Calculated properties

Calculations on K<sub>5</sub>MnCl<sub>8</sub> [No. 65] with r²SCAN+U+rVV10 yield a CBM effective mass of 32.00 m0. With r²SCAN, we obtain for BaLaF5 [C2/c] a formation enthalpy of -4.35 eV/atom. Calculations on 99Ru Mössbauer spectroscopy of Ta<sub>2</sub>Ru<sub>5</sub>Si [No. 55] with r²SCAN yield an average isomer shift relative to Ru metal of -0.15 mm/s. Calculations on SrBiFeO<sub>4</sub> [No. 11] with r²SCAN+U yield a n(Bi 6s) per atom summed over filled states of 1.6, a DOS-weighted average of E − E<sub>VBM</sub> over occupied Bi 6s states of -8.47 eV, a n(Bi 6p) per atom summed over filled states of 1.5, a DOS-weighted average of E − E<sub>VBM</sub> over occupied Bi 6p states of -3.32 eV, a n(Fe 3d) per atom summed over filled states of 5.7 and a DOS-weighted average of E − E<sub>VBM</sub> over occupied Fe 3d states of -4.85 eV. With r²SCAN+rVV10, we obtain for Th(C<sub>2</sub>O<sub>4</sub>)<sub>2</sub>·2H<sub>2</sub>O [No. 15] a mean atomic volume of 10.9 Å3/atom. In experiments on Th(C2O4)2·2H2O (C2/c), the volume is 11.32 Å³/atom (296 K, diffraction). With r²SCAN+rVV10, we obtain for AgAuTe<sub>2</sub> [No. 71] a density of states at the Fermi energy of 0.28 per eV per atom. Calculations on YMoFe [No. 166] with r²SCAN yield a ħω_p of 3.51 eV, a v<sub>F</sub>,rms of 3.21 ×10⁵ m/s, a product of resistivity and mean free path of 13.9 ×10⁻¹⁶ Ω m², a min. plasma freq. of 1.67 eV, a ħω_p (max) of 4.13 eV and a ρ × λ (best axis) of 10.4 ×10⁻¹⁶ Ω m². With r²SCAN, we obtain for fcc copper a Re ε<sub>r</sub> at 633 nm wavelength of -10 and a dielectric loss factor ε″ at 633 nm wavelength of 9.1.